Calculated properties

When a neutral Ni vacancy in NiGaS2Br2 (Pmm2) (24-atom cell, from the pure elements) is calculated with PET-OMat-S (machine-learned potential) (remark: doubtful: it includes the strain energy of another functional's geometry), the formation energy is 2.19 eV.
When wurtzite cadmium sulphide (112̄0) (No. 186) (4.2 Å thick film) is calculated with HSE06@PBE, the calculated band gap is 3.23 eV. In experiments on bulk CdS (P63mc), the band gap is 2.42 eV.
We ran DFT-PBEsol on the (010) surface of In3GaP2As2 (Cm) (6.2 Å film) and found that its ionization energy is 5.10 eV.
When GeBi₂Te₄ (No. 166) is calculated with r2SCAN+rVV10, the volume is 32.6 Å³/atom. Experiment gives it a volume of 29.61 Å³/atom (diffraction).
We ran PET-MAD-S 1.6+D3(BJ) (machine-learned potential) on Ga₂ScAlSe₆ (No. 146) and found that its volume is 21.6 Å³/atom.
We ran DFT-PBE on ordered Ga₀.₄Al₀.₆Sb (112̄0) (No. 160) (8.8 Å thick film) and found that its surface energy is 0.49 J/m2.
We ran LAK on a tin-for-silicon substitution (next to 4 Al, 1 Si and 5 W) in W₂AlSi₃ (No. 99) (1 out of 12) (remark: doubtful: it includes the strain energy of another functional's geometry) and found that its substitution energy is 1.96 eV.
When Cd4S2TeSe (Pm) is calculated with PET-OMAD-S (machine-learned potential), the energy of mixing from Cd2SSe and Cd2STe in the P3m1 structure is 2.038 meV/atom.
When an isolated sheet of ordered PtS₀.₅Se₁.₅ (No. 8) (2-layer stack) is calculated with r2SCAN+D3(BJ), the calculated smallest direct gap is 1.188 eV.
When a neutral tellurium vacancy defect (next to 3 Bi and 3 Ge) in a sheet of GeBiSbTe₄ (28-atom host supercell) is calculated with DFT (r2SCAN) (remark: doubtful), the electron affinity is 4.83 eV.
We ran MACE-MPA-0 (machine-learned potential) on TiPtSi₂ (100) (No. 31) (8.1 Å thick film) and found that its surface energy is 1.23 J/m2.
When the (11-20) surface of TaSiC2 (R3m) (9.6 Å film) is calculated with DFT-PBEsol, the mean distance to the nearest neighbour is 1.905 Å, the distance between the film's outermost nuclei is 8.164 Å and the shortest distance between two atoms is 1.805 Å.
When an antimony-for-selenium substitution (site 3 of 3) in ordered MoSe₁.₅Te₀.₅ (No. 156) (doped at 1 in 12, biaxially strained by -1.5% in the (0001) plane) is calculated with PBE+D3(BJ), the lattice constant a is 3.281 Å, the lattice constant c is 13.11 Å, the mean distance from the doped site to its 3 nearest neighbours is 2.737 Å and the change in volume per atom is 0.481 %.
When TiF₂Cl₂ (No. 65) is calculated with PBE0, the calculated band gap is 3.28 eV.
We ran PW91 on Na₂BiNbO₆ (No. 225) (remark: doubtful) and found that its hole mass (harmonic mean over directions) is 1.559 m_e.
We ran HSE06@PBE on ordered In₀.₅Ga₀.₅N (No. 160) and found that its calculated smallest direct gap is 1.161 eV. As measured, In0.5Ga0.5N (alloy, wurtzite, P63mc) has a band gap of 1.75 eV (film, 295 K, optical absorption).
When a neutral copper vacancy defect in Ti₂CuAl (No. 123) (32-atom host supercell) is calculated with DFT (r2SCAN), the density of states within about 0.4 eV of the Fermi level is 0.981 states/eV per atom.
We ran DFT (LDA) on a neutral magnesium-on-zinc antisite (site 1 of 2) in ordered Mg₀.₅Zn₀.₅O (No. 164) (pure-element reservoirs, 48-atom supercell) (remark: doubtful: it includes the strain energy of another functional's geometry) and found that its formation energy is -2.90 eV.
When neutral boron in an interstitial position in C49-titanium disilicide (supercell of 30 atoms, under silicon-rich conditions) is calculated with DFT (LDA) (remark: doubtful: it includes the strain energy of another functional's geometry), the formation energy is 2.11 eV.
We ran DFT-PBEsol on CeCu₂Ge₂ (100) (No. 139) (8.2 Å thick film) and found that its surface energy is 1.64 J/m2.
We ran DFT (LDA) on phenacite-type germanium nitride and found that its volume is 12.1 Å³/atom.
When ScGa3N4 (Pm-3m) is calculated with DFT (r2SCAN), the volume is 10.0 Å³/atom.
When neutral carbon in an interstitial position in cesium superoxide (No. 139) (biaxially strained by -2% in the (001) plane, supercell of 24 atoms, cesium-rich) is calculated with DFT (r2SCAN), the formation energy is -5.04 eV.
We ran DFT (LDA) on SnPbO₂ (No. 99) and found that its bulk modulus is 46 GPa.